Simulation summary

r2SCAN meta-GGA gives Tb2S3 (Pnma) a shear modulus μ of 45.7 GPa, an elastic modulus of 116 GPa, a negative ratio of transverse to axial strain of 0.27, a ρ_calc of 6.31 g/cc, a B of 84.4 GPa and a universal anisotropy index A^U of 0.27. When Tb2S3 (Pnma) is measured, the density is 6.35 g/cm³ (orthorhombic).

r²SCAN+rVV10 gives C10H16ClN (P21) a shear modulus μ of 3.7 GPa, an elastic modulus of 9.9 GPa, a negative ratio of transverse to axial strain of 0.33, a ρ_calc of 1.15 g/cc, a B of 9.9 GPa and a universal anisotropy index A^U of 0.69.

r2SCAN meta-GGA predicts that ε-cobalt (P4132) has a shear modulus μ of 74.1 GPa, an elastic modulus of 200 GPa, a negative ratio of transverse to axial strain of 0.35, a ρ_calc of 8.97 g/cc, a B of 219 GPa and a universal anisotropy index A^U of 0.56. In experiments on Co (P63/mmc), the shear modulus is 80 GPa (298 K). In experiments on Co (fcc + hcp), the Poisson's ratio is 0.32 (polycrystal, cast, mixed 33% fcc and 67% hcp). In experiments on Co (hcp, P63/mmc), the Young's modulus is 211 GPa. In experiments on Co (hexagonal, P63/mmc), the bulk modulus is 190.1 GPa (single crystal, from elastic constants). In experiments on Co (α, hcp, P63/mmc), the density is 8.9 g/cm³ (293 K).

r2SCAN meta-GGA gives Ru9Al3B8 (P-62m) a shear modulus μ of 139 GPa, an elastic modulus of 358 GPa, a negative ratio of transverse to axial strain of 0.29, a ρ_calc of 8.51 g/cc, a B of 286 GPa and a universal anisotropy index A^U of 0.16.

r2SCAN meta-GGA gives SrYPt4 (F-43m) a shear modulus μ of 58.9 GPa, an elastic modulus of 157 GPa, a negative ratio of transverse to axial strain of 0.33, a ρ_calc of 13.8 g/cc, a B of 154 GPa and a universal anisotropy index A^U of 0.21.

r2SCAN meta-GGA predicts that YRuGa (Pnma) has a shear modulus μ of 37.1 GPa, an elastic modulus of 101 GPa, a negative ratio of transverse to axial strain of 0.35, a ρ_calc of 7.58 g/cc, a B of 114 GPa and a universal anisotropy index A^U of 0.13.

r2SCAN meta-GGA predicts that Y2MgAg3 (P-3m1) has a shear modulus μ of 21.2 GPa, an elastic modulus of 57.9 GPa, a negative ratio of transverse to axial strain of 0.36, a ρ_calc of 6.58 g/cc, a B of 70.0 GPa and a universal anisotropy index A^U of 0.15.

r2SCAN meta-GGA predicts that scheelite-type lutetium orthovanadate (I41/a) has a shear modulus μ of 66.9 GPa, an elastic modulus of 177 GPa, a negative ratio of transverse to axial strain of 0.32, a ρ_calc of 7.09 g/cc, a B of 164 GPa and a universal anisotropy index A^U of 0.44. Measurements on LuVO4 (I41/amd) find a bulk modulus of 147 GPa (powder, high-pressure X-ray diffraction in methanol-ethanol). Measurements on LuVO4 (zircon type, I41/amd) find a density of 6.23 g/cm³.